Simulation summary

In the lab, PtPb (P63/mmc) shows a volume of 21.49 Å³/atom (diffraction). NiAs-type PtPb was studied in GGA-PBE, where its volume equals 23 Å³ per atom. When NaBO2 (R-3c) is measured, the volume is 11.08 Å³/atom (diffraction). Within PET-OMATPES (a learned potential that was trained on r2SCAN), at its own relaxed structure and not DFT's, NaBO2 (sodium metaborate) (R-3c, no. 167) is found to have a volume of 11 Å³ per atom. When Cs2HgSe2 (Pbam) is measured, a = 8.185, b = 10.33, c = 4.711 Å (single crystal, 100 K, single-crystal X-ray diffraction, on the paper's own axes). Within revPBE+D3, Cs2HgSe2 (Pbam, no. 55) is found to have a lattice constant a of 8.305 Å, a lattice constant b of 10.449 Å and a lattice constant c of 4.778 Å. In experiments on AlN (P63mc), the band gap is 6.3 eV (direct). Within r2SCAN+D4, wurtzite AlN (P63mc) is found to have a calculated band gap of 5.0 eV. Within r2SCAN+D3, chalcopyrite LiInTe2 (I-42d) is found to have a formation energy of -0.8 eV per atom. Gd2CuO4 (I4/mmm) was studied in GGA-PBEsol (remark: in its own antiferromagnetic order), where its magnetic moment equals 0.0 μB per atom. Within RPBE, MgGa2S4 (magnesium thiogallate) (C2/c, no. 15) is found to have an electronic permittivity of 5.34. In the lab, KF (Fm-3m) shows a formation enthalpy of -134.5 kcal/mol (from solid metal and gaseous halogen). Within LAK, B1 potassium fluoride is found to have a formation energy of -3.0 eV per atom.